1. Y<sub>2</sub>RhZn<sub>6</sub>(11-20) surface [P-3m1], 11.1-Å-thick slab: DFT-r2SCAN mean nearest-neighbour distance 2.609 Å, slab thickness between the outermost nuclei 10.78 Å, minimum interatomic distance 2.455 Å
2. FeIr2Pt [I-4m2], (100) surface, 5.7 Å film: DFT-r2SCAN density of states within about 0.2 eV of the Fermi energy 1.130 states/eV per atom, spin polarization P close to the Fermi level -9.71 %, largest on-site spin moment 3.330 μ_B
3. Nb<sub>2</sub>IrS<sub>6</sub> [C2/m]: r2SCAN+D3(BJ) density of states within about 0.2 eV of the Fermi energy 0.156 states/eV per atom
4. BaCu2Si [Pmmn]: DFT-r2SCAN density of states within about 0.4 eV of the Fermi energy 0.376 states/eV per atom
5. Sr<sub>5</sub>Ta<sub>3</sub>SbO<sub>15</sub> [P3m1]: GAM (remark: doubtful: it includes the strain energy of another functional's geometry) ΔE<sub>mix</sub> vs. P-3m1 Sr<sub>5</sub>Ta<sub>4</sub>O<sub>15</sub> and P-3m1 Sr<sub>5</sub>Sb<sub>4</sub>O<sub>15</sub> -1.632 meV/atom
6. Ca<sub>4</sub>Pt<sub>2</sub>Pd [R-3m]: DFT-r2SCAN single-crystal elastic constant C33 84.69 GPa, single-crystal elastic constant C44 30.72 GPa, Poisson's ratio from the Hill-averaged bulk and shear moduli 0.303, polycrystalline longitudinal elastic wave velocity v<sub>l</sub> 3.745 km/s, v<sub>t</sub> (polycrystal) 1.990 km/s, elastic Debye temperature θ<sub>D</sub> 229.9 K
7. Mg<sub>2</sub>Pd<sub>2</sub>Pt<sub>4</sub>B [I4/mmm]: DFT-r2SCAN density of states within about 0.4 eV of the Fermi energy 0.497 states/eV per atom, ΔE<sub>mix</sub> vs. Fm-3m Mg<sub>2</sub>Pt<sub>6</sub>B and Fm-3m Mg<sub>2</sub>Pd<sub>6</sub>B -21.10 meV/atom
8. Rb<sub>4</sub>KNaAs<sub>2</sub> [P-6m2]: DFT-r2SCAN volume 38.4 Å3/atom
9. InAs [P42/mnm]: PET-OMat-S+D3(BJ) (machine-learned potential) volume 30.2 Å3/atom [experiment: InAs (F-43m): volume = 27.79 Å³/atom (diffraction)]
10. rhombohedral CrCl<sub>3</sub>, nanosheet, 1 ML: PBEsol+DMFT maximum dynamically screened moment of a d shell in the paramagnetic state 3.046 μ_B, max. instantaneous d moment 3.210 μ_B
11. UNiGa<sub>5</sub> [P4/mmm], neutral Ni-on-Ga antisite defect (Ni<sub>Ga</sub>) (12-fold site), calculated in a cell of 28 atoms: DFT-r2SCAN (remark: not the ground state) density of states within about 0.4 eV of the Fermi energy 0.535 states/eV per atom, spin polarization P close to the Fermi level 23.42 %, largest on-site spin moment 2.115 μ_B
12. Np<sub>2</sub>Pt<sub>2</sub>In(100) surface [P4/mbm], 7.6-Å-thick slab: DFT-r2SCAN magnetic moment per atom 1.66 μB per atom
13. fluorite-type SmH<sub>2</sub>(110) surface, 9.6-Å-thick slab: DFT-r2SCAN surface energy γ 0.77 J/m2
14. V5S8 [C2/m], Ni substituting for V (site 1 of 3), 1 in 10: PBEsol+DMFT maximum dynamically screened moment of a d shell in the paramagnetic state 1.757 μ_B, max. instantaneous d moment 2.290 μ_B
15. SrIrZn<sub>2</sub> [R3m], Y dopant on a Sr site (Y<sub>Sr</sub>), 1/8 substitution: r2SCAN+SOC (remark: doubtful: it includes the strain energy of another functional's geometry) energy of substitution -0.46 eV
16. Sr<sub>2</sub>Au<sub>2</sub>Al [Fdd2]: DFT-HSE06 density of states within about 0.2 eV of the Fermi energy 0.547 states/eV per atom